Calculated properties

| Compound | Symmetry | Case | Functional | Remark | Result | experiment |
|---|---|---|---|---|---|---|
| orthorhombic FeCoNi3 | #44 | - | PET-OMat-S (machine-learned potential) | - | energy of formation 0.0 eV/atom | - |
| orthorhombic RhCu6 | #69 | - | GGA-PBEsol | - | volume 12 Å³/atom | - |
| orthorhombic Co2RuNiCu3 | #38 | - | vdW-DF2 | doubtful: it includes the strain energy of another functional's geometry | energy of formation 0.2 eV/atom | - |
| rhombohedral BaSrSTe | #160 | - | PET-MAD-S 1.6+D3(BJ) (machine-learned potential) | without LO-TO splitting | top optical phonon 191 cm-1 | - |
| hexagonal LiTaTe2 | #194 | - | PET-MAD-S 1.6 (machine-learned potential) | - | shear modulus (Hill average) 35.18 GPa; Young's modulus (Hill average) 86.35 GPa; elastic constant C11 116.9 GPa; elastic constant C12 34.36 GPa; elastic constant C13 28.59 GPa; elastic constant C33 72.11 GPa | - |
| tetragonal MgCd2Hg2Se5 | #119 | - | WC | - | calculated smallest direct gap 0.203 eV | - |
| rhombohedral MgHg2Be2Te5 | #160 | at 1 GPa | r²SCAN | - | lattice constant a 4.333 Å; lattice constant c 107.9 Å; density 6.141 g/cm³; mean distance to the nearest neighbour 2.590 Å; shortest distance from Mg to its first shell of neighbours 2.717 Å; longest distance from Mg to its first shell of neighbours 2.773 Å | - |
| tetragonal ScPt2Ga7 | #139 | +1.2% biaxial strain in the (110) plane | r²SCAN | - | volume 17 Å³/atom | - |
| Rb2PbF2I4 | I4/mmm | - | GGA-PBEsol | doubtful: the gap is so narrow that the bands may be inverted | hole mass (harmonic mean over directions) 0.725 m_e | - |
| tetragonal Sr2Sc2O5 | #123 | -1.5% biaxial strain in the (100) plane | HSE | - | volume 14 Å³/atom | - |
| orthorhombic K4Au2PBi | #38 | -2% uniaxial strain along [100] | GGA-PBEsol | - | volume 31 Å³/atom | - |
| hexagonal Mn2CSb | #194 | - | HISS | doubtful: it relaxed to a cell whose proportions differ from the given one's by over 8% | calculated band gap 0.0 eV | - |
| Ru3Cu2Si5 | R-3m | - | GGA-PBEsol | - | density of states within about 0.2 eV of the Fermi level 0.568 states/eV per atom | - |
| CdI2-type silicon(IV) sulfide | - | at 8 GPa | rev-vdW-DF2 | - | volume 16 Å³/atom | SiS2 (I-42d) at ambient pressure: volume 21.34 Å³/atom (diffraction) |
| rhombohedral CuPS2 | #160 | - | GGA-PBEsol | - | density 3.640 g/cm³; mean distance to the nearest neighbour 2.190 Å; lattice constant a 3.980 Å; lattice constant c 15.82 Å; mean distance from the P site to its 4 nearest neighbours 2.274 Å | - |
| Ga2AlN2P | Imm2 | -0.5% biaxial strain in the (010) plane | GGA-PBEsol | - | onset of strong absorption (10 per μm) 2.939 eV; reflectance at 589 nm 25.98 %; refractive index at 589 nm 3.068; extinction coefficient at 589 nm 0.173; refractive index at 193 nm 2.459; extinction coefficient at 193 nm 2.193 | - |
| monoclinic BaSrZr3O8 | #8 | - | MACE-MPA-0 (machine-learned potential) | - | energy of formation -3.4 eV/atom | - |
| trigonal Fr2KI3 | #164 | P3m1 order with 33% unlike pairs | HSE | - | volume 57 Å³/atom | - |
| orthorhombic Fe3Al2Si4 | #63 | - | r2SCAN+rVV10 | doubtful: it includes the strain energy of another functional's geometry | energy of formation -0.3 eV/atom | - |
| orthorhombic Fe2Pd3 | #63 | spins parallel | HSE | - | density of states within about 0.4 eV of the Fermi level 0.411 states/eV per atom; spin polarisation near the Fermi level -43.75 %; largest spin moment on one atom 3.486 μB | - |
| Pd3Mg | I4/mmm | - | TM | doubtful: the average over energy may be far from the value at the Fermi level itself, and can even change the other way | density of states within about 0.2 eV of the Fermi level 0.705 states/eV per atom | - |
| trigonal YMn2O6 | #162 | - | PET-OMat-S (machine-learned potential) | - | bulk modulus 144 GPa | - |
| orthorhombic CaMgTi4O10 | #38 | +1% uniaxial strain along [001] | HSE | - | longest distance from O to its first shell of neighbours 2.145 Å | - |
| tetragonal SrCaAu4Sn4 | #99 | - | PET-OMat-S (machine-learned potential) | - | lowest optical phonon at the zone centre (negative if imaginary) -26.46 cm⁻¹ | - |
| trigonal InMnGaH6 | #149 | - | GGA-PBEsol | - | largest spin moment on one atom 1.066 μB; magnetocrystalline anisotropy (positive for an easy axis) 0.047 meV/atom; magnetocrystalline anisotropy per volume (positive for an easy axis) 0.775 MJ/m³; orbital moment of the most magnetic element 0.058 μB | - |
| EuHgPb | P63mc | - | HSE | - | density of states within about 0.2 eV of the Fermi level 0.107 states/eV per atom; spin polarisation near the Fermi level 47.76 %; largest spin moment on one atom 7.000 μB | - |
| tetragonal K3Na2AuO2Te | #115 | - | HSE | - | calculated smallest direct gap 2.865 eV; hole mass (harmonic mean over directions) 1.099 m_e | - |
| orthorhombic La4Au3Pb | #25 | - | r2SCAN+SOC | - | energy of formation -0.9 eV/atom | - |
| tetragonal BaCuPS4 | #82 | - | TASK | - | calculated smallest direct gap 2.881 eV | - |
| trigonal Fe6CN2 | #162 | at 5 GPa | SevenNet-0 (machine-learned potential) | - | volume 9 Å³/atom | - |
| C4HN5 | P21/c | - | r2SCAN+D3(BJ) | - | volume 12 Å³/atom | volume 12.52 Å³/atom (110 K, diffraction) |
| BaLaS2F | P4/nmm | - | HSE | - | calculated smallest direct gap 1.347 eV | - |